Simulation summary

A free-standing 2D crystal of Zr3S2Se4 was studied in HISS, where its ionization potential equals 6.75 eV. monoclinic Ta2WS5Se (Cm, no. 8) was studied in SCAN+rVV10, where its DOS within ~0.4 eV of E_F equals 0.522 states/eV per atom. tetragonal Mg12In3Bi (P4/mmm, no. 123) was studied in GGA-PBEsol (remark: doubtful), where its DOS within ~0.4 eV of E_F equals 0.384 states/eV per atom. The (001) surface plane of orthorhombic Ca3TaN3 (Cmcm, no. 63) (12.7 Å film) was studied in BLYP (remark: doubtful: it includes the strain energy of another functional's geometry), where its E_surf equals 0.74 J/m². Ca3AgAu2PSb2 (Amm2) was studied in PET-OMat-S (machine-learned potential), where its volume equals 23.5 Å^3/atom. orthorhombic CaAuIn2 (Cmcm, no. 63) was studied in r²SCAN, where its theoretical E_g equals 0.00 eV. Experimentally, it has a band gap of 0 eV (metallic, no gap). The (010) surface plane of orthorhombic Pd4BiAs3 (Imm2, no. 44) (18.0 Å film) was studied in HSE, where its DOS within ~0.2 eV of E_F equals 0.397 states/eV per atom. Within HSE, the (100) surface plane of tetragonal Hf2CN (P4/nmm, no. 129) (4.8 Å film) (remark: doubtful: it includes the strain energy of another functional's geometry) is found to have an E_surf of 3.72 J/m².